ordered W₀.₅Mo₀.₅O₃ [Cmm2, #35], N dopant on an O site (NO) (site 3 of 4), dopant: N, 4.17% | PBEsol | a-axis lattice constant: 10.75 Å | lattice parameter b: 10.77 Å | cell parameter along the c axis: 3.876 Å | average of the 2 shortest interatomic distances from the doping site: 1.922 Å | relative change in mean atomic volume: 0.442 %
beta-Y₂Si₂O₇, neutral Si vacancy (VSi), 33 atoms per supercell | PBEsol0 (remark: doubtful) | calculated largest gap near EF: 3.516 eV
ScRuP [P-62m] | WC (remark: doubtful: it includes the strain energy of another functional's geometry) | formation enthalpy: -1.25 eV per atom
PdCoO₂ delafossite, (112̄0) surface, 7.2 Å thick film | PBE | surface energy γ: 1.47 J/m^2
SnGeO4 [P-421m] | PBE | atomic volume: 11.1 A^3/atom
ordered CdS₀.₂₅Se₀.₇₅ [Cm, #8] | PBE | calculated largest gap near EF: 0.741 eV | calculated gap between the highest occupied and lowest unoccupied levels: 0.741 eV
Sb₂S₃ [R3̄m, #166], freestanding sheet, N = 2 layers | PBE+D3(BJ) | IP: 5.59 eV
ordered Ge₀.₆₂₅Si₀.₃₇₅ [Pmm2, #25] | r2SCAN | a-axis lattice constant: 3.942 Å | lattice parameter b: 7.882 Å | cell parameter along the c axis: 5.575 Å
Hf4CN [Cmmm], (100) surface, 15.0 Å film | PBEsol | surface energy γ: 2.60 J/m^2
graphite (C) [P6₃/mmc, #194], freestanding sheet, N = 3 layers | LDA | cleaving energy: 0.19 J/m^2
ordered W₀.₅Mo₀.₅Se₂ [Pmma, #51], neutral Mo on the W site (MoW), 24 atoms per supercell | r2SCAN0 | calculated largest gap near EF: 2.082 eV | calculated gap between the highest occupied and lowest unoccupied levels: 2.082 eV [observed: W0.5Mo0.5Se2 (monolayer, P63/mmc): optical gap 1.63 eV (monolayer, 12 K, photoluminescence)]
Cu2O [Pn-3m], Zn substituting for Cu, 1 in 16 | r2SCAN | a-axis lattice constant: 4.283 Å | average of the 2 shortest interatomic distances from the doping site: 1.960 Å | relative change in mean atomic volume: 1.260 %
Ti₂CN [R3̄m, #166], (112̄0) surface, 7.5 Å thick film | PBEsol | surface energy γ: 3.46 J/m^2
Sc₂Ni₂SnTe [R3m, #160], (112̄0) surface, 8.6 Å thick film | PBEsol | IP: 3.87 eV
Pt₃In₇ [Im3̄m, #229], neutral Pt self-interstitial (Ptᵢ), 40-atom supercell, In-rich conditions | MS2 (remark: doubtful: it includes the strain energy of another functional's geometry) | formation energy E_f: 2.41 eV
GaSe, freestanding sheet | r2SCAN | calculated largest gap near EF: 2.627 eV | calculated gap between the highest occupied and lowest unoccupied levels: 2.627 eV
Y₃Sc₄N₇ [R3m, #160] | r2SCAN | formation enthalpy: -2.04 eV per atom
SiGeN₂O [Cc, #9] | LDA | calculated VBM–CBM gap: 3.60 eV
Ga₂TeSSe [Cc, #9] | PBE+D2 | effective mass of electrons: 0.16 m0
CaCdSSe [Pmm2] | HSE06 | calculated largest gap near EF: 2.685 eV | calculated gap between the highest occupied and lowest unoccupied levels: 2.685 eV
PdAu₃ [Fm3̄m, #225] | EAM (force field) | atomic volume: 16.6 A^3/atom
K₃Ta₂NbO₉ [P4/mmm, #123], neutral Nb on the Ta site (NbTa), 30 atoms per supercell, pure elements as reference | MACE-MPA-0 (machine-learned potential) (remark: doubtful: the cells may differ in a second way, such as a distortion that only some of them made, so their differences needn't come from the stated change) | formation energy E_f: 1.10 eV
FeCoNi, (100)-oriented slab, approximately 12 Å in thickness, {0001}-oriented with respect to the parent hexagonal axes | LDA | work function φ: 5.40 eV
Nb₂Mn [P3̄m1, #164], (0001) surface, 5.7 Å thick film | PBE (remark: doubtful) | work function φ: 3.41 eV
LiGaO₂ [P4₁2₁2, #92], (001) surface, 6.4 Å thick film | PBEsol | conduction band minimum below the vacuum level: 3.75 eV
IrPd₃ [Pm3̄m, #221] | PBE | atomic volume: 15.0 A^3/atom
CoCu [P6̄m2, #187], (112̄0) surface, 7.4 Å thick film | LDA | surface energy γ: 2.90 J/m^2
Ga₂AlPAs₂ [P3m1, #156] | PBE | incompressibility: 68 GPa
ordered Mg₀.₅Zn₀.₅O [R3̄m, #166], (112̄0) surface, 7.6 Å thick film | PBE0@PBE | calculated Eg (direct): 3.251 eV [observed: Mg0.5Zn0.5O (alloy, P63mc): band gap 4.5 eV (film)]
TiTaSi4 [F222], (110) surface, 6.2 Å film | r2SCAN | density of states N(E) averaged over approximately EF ± 0.2 eV: 0.574 states/eV per atom
wurtzite CdTe, (112̄0) surface, 6.9 Å thick film | LDA | IP: 5.69 eV [observed: CdTe (F-43m): ionisation energy 5.8 eV]
Hf2NbTi3C6 [C2/m], neutral C vacancy (next to 2 Hf, 1 Nb and 3 Ti), 24-atom cell, from the pure elements | PBEsol (remark: doubtful: it includes the strain energy of another functional's geometry) | formation energy E_f: 1.10 eV